Crystal & Symmetry & System & Functional & Remark & Result & observed \\
\hline
Ni$_{2}$GeO$_{6}$ & C2/m, monoclinic & - & PBEsol+DMFT & - & maximum long-time d-shell magnetic moment in the paramagnetic phase 0.006 μ_B; max. instantaneous d moment 1.189 μ_B & - \\
half-Heusler MgPtSn & - & - & DFT (PBEsol) & - & mean density of states in a window of roughly ±0.2 eV centred on E$_{F}$ 0.427 states/eV per atom; average Fermi velocity 9.625 10⁵ m/s; isotropic shear modulus μ (Hill approximation) 34.56 GPa; Young's modulus E in the Hill approximation 93.15 GPa; stiffness matrix element C11 145.6 GPa; stiffness matrix element C12 79.93 GPa & - \\
In2Te & R-3m & at 2 GPa & DFT (r2SCAN) & - & lowest zone-centre optic mode frequency (negative when imaginary) 51.09 1/cm & - \\
MoGeAs & P4/nmm, tetragonal & at the lattice parameters of NbGeAs & DFT (PBEsol) & - & mean density of states in a window of roughly ±0.2 eV centred on E$_{F}$ 0.738 states/eV per atom; Drude plasma energy ħω_p averaged over directions 3.758 eV; ω$_{p}$ (basal plane) 3.939 eV; Drude plasma frequency for light polarized along c 3.367 eV; orientationally averaged ρλ figure of merit 12.49 10⁻¹⁶ Ω m²; ρ$_{0λ}$ within the basal plane 11.76 10⁻¹⁶ Ω m² & - \\
Zr$_{3}$Ir$_{2}$NiZnAl$_{2}$ & Amm2, orthorhombic & - & MACE-MPA-0 (machine-learned potential) & - & lowest zone-centre optic mode frequency (negative when imaginary) 91.53 1/cm & - \\
Cs$_{2}$NaInBr$_{6}$ & Fm$\bar{3}$m, cubic & - & PET-OMat-S (machine-learned potential) & - & average volume per atom 37 A^3/atom & - \\
α-ZnP2 & P43212 & +4.5% shear strain between [001] and [100] & DFT (PBEsol) & - & lowest zone-centre optic mode frequency (negative when imaginary) 57.16 1/cm; direction-averaged optical dielectric constant 10.38; polarization-averaged long-wavelength refractive index 3.222 & unstrained ZnP2 (P41212): refractive index = 3.115 (single crystal, at 632.8 nm, along c, 293 K) \\
La$_{4}$Ru$_{4}$Si$_{3}$Ge & I4mm, tetragonal & - & DFT (r2SCAN) & - & mean density of states in a window of roughly ±0.4 eV centred on E$_{F}$ 0.655 states/eV per atom & - \\
Au$_{2}$GeS$_{3}$ & Cc, monoclinic & - & vdW-DF-C09 & - & E$_{form}$ -0.1 eV/atom & - \\
AgCu3Al2 & Cmmm & - & SevenNet-0 (machine-learned potential) & without LO-TO splitting & top zone-centre optical mode 312 1/cm & - \\
Hg$_{2}$STe & P$\bar{4}$m2, tetragonal & (001) biaxial strain, ε = +3% & DFT (PBEsol) & - & lowest zone-centre optic mode frequency (negative when imaginary) 19.42 1/cm & - \\
Ca$_{2}$AuZn$_{6}$ & P$\bar{3}$m1, trigonal & - & r2SCAN+rVV10+SOC & doubtful & mean density of states in a window of roughly ±0.2 eV centred on E$_{F}$ 0.420 states/eV per atom & - \\
CaLaPtCu & P3m1, trigonal & - & DFT (r2SCAN) & - & average volume per atom 25 A^3/atom & - \\
CuAgCoBr$_{4}$ & I$\bar{4}$, tetragonal & - & r2SCAN+rVV10 & - & total magnetic moment per atom 0.4 μB/atom & - \\
Ga2AsPSe6Te2 & P1 & - & PET-MAD-S 1.6 (machine-learned potential) & doubtful: it relaxed to a cell whose proportions differ from the given one's by over 8% & bulk modulus K 20 GPa & - \\
Nb$_{2}$PtAu & I4/mmm, tetragonal & - & DFT (PBEsol) & - & lowest zone-centre optic mode frequency (negative when imaginary) 73.63 1/cm; phonon resistivity ρ$_{ph}$ perpendicular to c at T = 300 K 12.27 μΩ-cm; ρ$_{c}$ (phonon-limited, 300 K) 15.88 μΩ-cm; e-ph coupling constant 0.474; 300 K electron mean free path 7.206 nm & - \\
chalcopyrite ZnGeSb2 & I-42d & -3% biaxial strain in the (001) plane & hybrid DFT (HSE06) & - & average volume per atom 28 A^3/atom & - \\
awaruite (Ni$_{3}$Fe) & - & - & HSE12s & - & total magnetic moment per atom 1.5 μB/atom & saturation moment per atom = 1.2 μB (Cu3Au type, ordered, approximate) \\
BiNbO$_{4}$ (bismuth niobate) & P2/c, monoclinic & - & evGW0@r2SCAN & - & calculated E$_{g}$ 3.5 eV & BiNbO4 (phase not stated): band gap = 2.6 eV \\
TiSi$_{3}$O$_{8}$ & Cmmm, orthorhombic & - & PET-OMAD-S (machine-learned potential) & without LO-TO splitting & top zone-centre optical mode 887 1/cm & - \\
WC-type ruthenium monoboride & - & (11$\bar{2}$0) biaxial strain, ε = +2.4% & PBEsol+DMFT & - & maximum long-time d-shell magnetic moment in the paramagnetic phase 0.058 μ_B; max. instantaneous d moment 1.514 μ_B; effective mass enhancement 1.140 & - \\
RbGeH$_{3}$ (germylrubidium) & R3m, rhombohedral & - & DFT (PBEsol) & - & density ρ 3.161 g/cc; average nearest-neighbor distance 1.915 Å; lattice parameter along the a axis 6.315 Å; unit-cell edge length c 7.353 Å; ⟨d⟩ from the Rb site to its 12 NNs 3.171 Å & - \\
InGaOSe$_{2}$ & Cc, monoclinic & - & DFT (PBEsol) & - & electron effective mass 0.23 mₑ & - \\
Na2ThP2 & P-3m1 & +4.5% uniaxial strain along [0001] & DFT (r2SCAN) & - & lowest zone-centre optic mode frequency (negative when imaginary) 115.0 1/cm; direction-averaged optical dielectric constant 8.079; polarization-averaged long-wavelength refractive index 2.842 & - \\